Calculated properties

| Formula | Space group | System | Method | Result | expt. |
|---|---|---|---|---|---|
| HoCuPF | P4/nmm | - | r2SCAN | crystallographic density D_x 8.07 g cm⁻³; decomposition energy ΔE_d (compound minus competing phases) 11 meV per atom; density of states at the Fermi energy 0.01 per eV per atom | - |
| In2SeS | R3m | - | HSE06 | theoretical lowest direct bandgap 1.37 eV | - |
| V3PN | Cmcm | - | r2SCAN+rVV10 | average volume per atom 11 A^3/atom | - |
| Tc2Be | I4/mcm | - | r2SCAN | decomposition energy ΔE_d (compound minus competing phases) -78 meV per atom; density of states at the Fermi energy 0.53 per eV per atom | - |
| HgCdS2 | Ibam | gap: HSE06, wavelength: 589, thickness: 500 | an independent-particle absorption spectrum (r2SCAN+rVV10, shifted to HSE06's gap) | theoretical optical absorption edge minus bandgap 0.29 eV; polarization-dependent absorption edge shift 0.26 eV; optical absorption coefficient α at 589 nm 0.00 per μm; maximum theoretical power conversion efficiency (PCE) of a solar absorber layer 500 nm thick 2.8 %; optical constant n at 589 nm 2.68; optical birefringence at 589 nm 0.514 | - |
| RbAu3Se2 | P-3m1 | - | HSE06, on the structure from r2SCAN | electronic contribution to the relative permittivity at the HSE06 level 5.47 | - |
| tellurium(IV) oxide | P21/c | - | r2SCAN | DOS effective mass of electrons m_de 0.86 m_0; effective electron mass m_n* in the direction of lowest mass 0.37 m_0; heaviest principal electron mass 1.69 m_0; energy of the next band above the CBM at the same k-point, relative to the CBM 0.55 eV; valence-band DOS effective mass 1.84 m_0; effective hole mass m_h* along the direction of smallest mass 0.86 m_0 | - |
| delafossite CuAlO2 | R-3m | - | r2SCAN | effective hole mass m_h* along the direction of smallest mass 1.86 m_0; highest hole effective mass in any crystal direction 5.64 m_0; VB1–VB2 splitting at the VBM 1.21 eV; minimum energy separation to the next conduction band for states near the CBM 4.39 eV; minimum vertical separation between the two highest valence bands near the VBM (r2SCAN) 0.95 eV | hole mass 0.6 m_e (delafossite 3R, single crystal, in the basal plane, 300 K, ARPES) |